Calculated properties

compound  symmetry  system  measured  functional  calculated E_g (direct) [eV]
c-silicon  -  -  smallest direct gap = 3.4 eV (300 K)  hybrid DFT (HSE06)  3.329
Ge1 Se6 Sn2  P-31m  -  -  r2SCAN0  2.333
silica  Cc  -3.6% uniaxial strain along [010], other dimensions held  unstrained SiO2 (P42/mnm): optical gap = 8.75 eV (single crystal, 290 K, optical absorption threshold)  DFT (r2SCAN)  6.416
brookite TiO2  Pbca  +2.4% biaxial strain in the (001) plane  unstrained TiO2 (brookite, Pbca): band gap = 3.2 eV (approximate)  hybrid DFT (HSE06)  3.724